Simulation summary

According to PET-OMat-S (machine-learned potential), a freestanding sheet of NbSSe (strained +1% along both in-plane axes) (remark: without LO-TO splitting) has a highest Γ-point phonon frequency of 341 1/cm.
At the LDA level, Ge2SeTe (P4/mmm) (pressurized to 1 GPa) (remark: without LO-TO splitting) shows a highest Γ-point phonon frequency of 109 1/cm.
According to PET-MAD-S 1.6 (machine-learned potential), tantalum hafnium carbide (TaHfC2) (P-6m2) (remark: without LO-TO splitting) has a highest Γ-point phonon frequency of 903 1/cm.
According to SevenNet-0 (machine-learned potential), Cr2SSe (P3m1) (remark: without LO-TO splitting) has a highest Γ-point phonon frequency of 273 1/cm.
At the PBEsol level, a sheet of InSbS3 (remark: without LO-TO splitting) shows a highest Γ-point phonon frequency of 289 1/cm.
At the PBEsol level, antiperovskite AlNTi3 (uniaxially strained by +1% along [110]) (remark: without LO-TO splitting) shows a highest Γ-point phonon frequency of 668 1/cm.
At the SevenNet-0 (machine-learned potential) level, magnesium zinc sulfide (Mg6ZnS7) (R-3m) (remark: without LO-TO splitting) shows a highest Γ-point phonon frequency of 318 1/cm.
According to SevenNet-0+D3(BJ) (machine-learned potential), copper scandium gallium oxide (Cu2ScGaO4) (P-3m1) (remark: without LO-TO splitting) has a highest Γ-point phonon frequency of 724 1/cm.
At the PET-OMat-S (machine-learned potential) level, Hg2PCl (P3m1) (remark: without LO-TO splitting) shows a highest Γ-point phonon frequency of 283 1/cm.
According to PET-OMat-S (machine-learned potential), I6LiSbTl2 (Fm-3m) (remark: without LO-TO splitting) has a highest Γ-point phonon frequency of 200 1/cm.
In the lab, unstrained BN (zinc blende (cubic), F-43m) shows a highest zone-centre phonon of 1056 cm⁻¹ (Raman scattering). At the CHGNet 0.3.0 (machine-learned potential) level, zinc blende BN (-2% (001) biaxial strain) (remark: without LO-TO splitting) shows a highest Γ-point phonon frequency of 825 1/cm.
At the PBEsol level, WO2 (Fm-3m) (at 6 GPa) (remark: without LO-TO splitting) shows a highest Γ-point phonon frequency of 569 1/cm.
According to PW91, antifluorite Na2Te (+2.4% [111] uniaxial strain, lateral dimensions fixed) (remark: without LO-TO splitting) has a highest Γ-point phonon frequency of 152 1/cm.
According to PBEsol, cubic O3Re (remark: without LO-TO splitting) has a highest Γ-point phonon frequency of 719 1/cm.
According to PET-OMat-S (machine-learned potential), Al3AsSb2 (P3m1) (remark: without LO-TO splitting) has a highest Γ-point phonon frequency of 351 1/cm.
According to LDA, the Au-Cu compound AuCu2 (P-3m1) (-3% [0001] uniaxial strain, lateral dimensions fixed) (remark: without LO-TO splitting) has a highest Γ-point phonon frequency of 275 1/cm.
At the EAM (force field) level, the Co-Ni-Pt compound Co2NiPt (I4/mmm) (remark: without LO-TO splitting) shows a highest Γ-point phonon frequency of 280 1/cm.
Measurements on AgAlO2 (3-layer polytype, R-3m) find a highest zone-centre phonon of 711 cm⁻¹ (powder, Raman). At the PBEsol level, 2H-AgAlO2 (remark: without LO-TO splitting) shows a highest Γ-point phonon frequency of 782 1/cm.
At the r2SCAN level, Ge2Si (I-4m2) ((001) plane strained biaxially by +2%, remaining dimensions unchanged) (remark: without LO-TO splitting) shows a highest Γ-point phonon frequency of 392 1/cm.
According to GFN1-xTB (tight binding), gallium aluminum nitride (Ga5AlN6) (Cm) (remark: without LO-TO splitting) has a highest Γ-point phonon frequency of 517 1/cm.
At the MACE-MPA-0 (machine-learned potential) level, rock salt SeSn (Fm-3m) (remark: without LO-TO splitting) shows a highest Γ-point phonon frequency of 38 1/cm.
According to PET-OMAD-S (machine-learned potential), Sc2B3N5 (R3m) (remark: without LO-TO splitting) has a highest Γ-point phonon frequency of 1142 1/cm.
According to GFN1-xTB (tight binding), W2MoSnS8 (P-6m2) (remark: doubtful: it relaxed to a cell whose proportions differ from the given one's by over 8%; without LO-TO splitting) has a highest Γ-point phonon frequency of 431 1/cm.
At the PET-OMat-S (machine-learned potential) level, L12 NiAu3 (Pm-3m) (remark: without LO-TO splitting) shows a highest Γ-point phonon frequency of 160 1/cm.